DFT results

hybrid DFT (HSE06) predicts that Zn substituting for Ga (4-fold site) in Sr2Au4AgGa3 [C222] (1 in 9) has a density of states within about 0.4 eV of the Fermi level of 0.354 states/eV per atom.

SOGGA11 predicts that Si on the Al site (site 1 of 3) in Ca2IrPt3Al4 [C222] (1 out of 12) (remark: doubtful: it includes the strain energy of another functional's geometry) has a substitution energy of 0.49 eV.

DFT (r2SCAN) gives MgZr6Bi2 [P31m] a density of states within about 0.4 eV of the Fermi level of 0.728 states/eV per atom.

DFT (r2SCAN) predicts that the (10-10) face of ZrNi2Si [P63/mmc] (film 6.8 angstroms in thickness) has a surface energy of 2.74 J/m2.

MACE-MPA-0 (machine-learned potential) gives Ni2AuAgSn4 [C2/m] an energy of formation of -0.17 eV/atom.

vdW-DF3-opt2 predicts that the (100) face of VCoNi2Si5 [Imm2] (film 7.6 angstroms in thickness) has a density of states within about 0.2 eV of the Fermi level of 0.375 states/eV per atom.

DFT (r2SCAN) predicts that the (001) face of Ru5PdGa6 [Immm] (film 12.7 angstroms in thickness) has a mean distance to the nearest neighbour of 2.566 Å, a distance between the film's outermost nuclei of 10.85 Å and a shortest distance between two atoms of 2.519 Å.

DFT (r2SCAN) gives Se on the F site (site 2 of 3) in Ba2F5 [Ibam] (1 out of 20) (remark: doubtful) a substitution energy of -3.49 eV.

DFT (PBEsol) gives Ga on the B site in Sc2FeIr5B2 [P4/mbm] (1 out of 8) a density of states within about 0.4 eV of the Fermi level of 0.469 states/eV per atom, a spin polarisation near the Fermi level of -7.91 %, a net spin moment of the cell of 15.83 μB and a largest spin moment on one atom of 3.091 μB.

SCAN predicts that Pb on the Sn site (3-fold site) in SnSTe [R3m] (1 out of 8) (remark: doubtful: it includes the strain energy of another functional's geometry) has a substitution energy of 0.08 eV.

optB88-vdW+U gives ferric arsenate [P-1] a largest spin moment on one atom of 4.237 μB. In experiments on FeAsO4 (P21/c), the ordered moment is 4.01 μB (for Fe, 4.2 K, time-of-flight neutron powder diffraction).

r2SCAN+D3(BJ) gives a sheet of vanadium diselenide [P-6m2] (1 ML) an electron affinity of 5.24 eV.

DFT (r2SCAN) gives the (001) face of Fe4Pd4Ni [I4/mmm] (film 5.4 angstroms in thickness) a surface energy of 1.99 J/m2.

HSE03 predicts that the (100) face of Ca2Ni2Zn [Immm] (film 6.1 angstroms in thickness) (remark: doubtful: it includes the strain energy of another functional's geometry) has a surface energy of 0.94 J/m2.

TPSS gives the (11-20) surface of CaBi2O6 [P-31m] (11.1 Å film) (remark: doubtful: it includes the strain energy of another functional's geometry) a surface energy of 0.96 J/m2.

MACE-MPA-0 (machine-learned potential) gives C on the As site (next to 2 Al and 2 Ga) in Ga5Al3As2Sb6 [Pm] (1 out of 4) a substitution energy of 2.55 eV.

DFT (r2SCAN) predicts that a sheet of InGa5TeSe5 (remark: doubtful) has an electron affinity of 3.78 eV.

DFT (r2SCAN) predicts that Mo on the Ti site (site 3 of 3) in Ti5Ir3 [P4/mmm] (1 out of 20) has a lattice constant a of 3.086 Å, a lattice constant c of 12.74 Å, a mean distance from the doped site to its 14 nearest neighbours of 2.898 Å and a change in volume per atom of 0.090 %.

DFT (r2SCAN) gives Ni4Pd [Immm] a net moment of 0.69 μB/atom.

PET-MAD-S 1.6 (machine-learned potential) gives Mg3ZrTa2Zn3Sn3 [P-1] a transverse speed of sound in a polycrystal of 2.099 km/s and an elastic Debye temperature of 263.3 K.

N12 gives Sc8MnFeCu6 [Fmmm] a density of states within about 0.4 eV of the Fermi level of 1.038 states/eV per atom, a spin polarisation near the Fermi level of -19.96 % and a largest spin moment on one atom of 2.371 μB.

hybrid DFT (HSE06) predicts that the (010) face of Li3OsO4 [C2/m] (film 4.3 angstroms in thickness) (remark: not the ground state) has a density of states within about 0.2 eV of the Fermi level of 0.189 states/eV per atom, a spin polarisation near the Fermi level of 100 % and a largest spin moment on one atom of 1.120 μB.

PBEsol+D3(BJ) predicts that In4GaP2As3 [C2] has a calculated gap between filled and empty levels of 0.059 eV.

r2SCAN+rVV10+SOC gives Ta on the Zr site in ZrNi2Si2 [I4/mmm] (1 out of 5) a substitution energy of 1.78 eV.